compound  space group  case  method  remark  result  experiment
MgZnSc4O8  No. 216  +2.4% uniaxial strain along [001], other dimensions held  PBEsol  -  computed E_g^dir 3.466 eV  -
GaAlN2  No. 160  R3m order with 38% unlike pairs  r2SCAN  -  formation energy per atom -1.12 eV per atom  -
CdInAlO4  R3m  +1% uniaxial strain along [0001]  PBE  -  total energy per atom referenced to zero strain 0.673 meV atom⁻¹; uniaxial stress (tension positive) 1.817 GPa  -
In2PAs  P-4m2  +2.25% biaxial strain in the (001) plane  r2SCAN  without LO-TO splitting  highest phonon wavenumber at q = 0 (without LO–TO splitting) 290 cm-1  -
PbZnBiCl  No. 187  -  LDA  -  volume 26.0 A^3/atom  -
PdIrGe  No. 194  at 8 GPa  PBEsol  -  lattice parameter a 4.189 Å; unit-cell edge length c 5.473 Å; volumetric mass density 14.83 g/cm3; nearest-neighbor distance averaged over all atoms 2.524 Å; minimum first-shell coordination distance d_min of Pd 2.418 Å; maximum first-shell bond length around palladium 2.418 Å  -
SnBeSe2  No. 166  -  PBEsol  -  formation energy per atom -0.30 eV per atom  -
InP  -  -  WC  -  G_VRH 32.44 GPa; Hill-averaged Young's modulus 83.91 GPa; C11 95.56 GPa; C12 53.65 GPa; C44 43.48 GPa  shear modulus 36.5 GPa (zincblende, isotropic polycrystal average), Young's modulus 89 GPa, C11 101.1 GPa (298 K), C12 57.6 GPa (cubic ZnS structure), C44 46 GPa
In5P3As2  No. 119  -  PBE  -  C44 37.25 GPa; VRH Poisson's ratio 0.278; Vickers hardness predicted by an empirical model 4.284 GPa; v_L (polycrystal) 4.338 km s⁻¹; shear sound speed (polycrystalline) 2.406 km s⁻¹; θ_D from elastic constants 263.8 K  -
Sn2Re2S7Se  No. 156  +1% biaxial strain in the (0001) plane  PBE+D3(BJ)  -  density of states within about 0.4 eV of the Fermi energy 0.330 states/eV per atom; total energy per atom referenced to zero strain 2.769 meV atom⁻¹; mean in-plane stress σ_∥ (positive = tensile) 2.329 GPa  -
Zn4S2TeSe  P-4m2  -  PBEsol  -  formation energy per atom -0.63 eV per atom  -
AlMo  P4/mmm  -  PBE  doubtful: the cell is unstable against strain in DFT  C11 326.7 GPa; C12 96.95 GPa; C13 116.5 GPa; C33 269.8 GPa; C44 82.73 GPa  -